compound; case; theory; remark; electron affinity [eV]; experimental value
Al2SeS; neutral Al vacancy (next to 1 Al and 3 S) in a sheet, simulation box of 36 atoms; HSE03; doubtful; 5.76; -
BaSnS2; (010)-oriented film, roughly 12 Å in thickness, outermost Ba sites occupied by Sr; PBE; -; 2.43; -
hexagonal CdTe; (10-10) slab, 4.0-Å-thick slab; PBE; -; 3.68; CdTe (F-43m): electron affinity 4.28 eV
In2SeS; Te substituting for Se in a sheet, sublattice concentration 1/9; PBE; doubtful; 4.44; -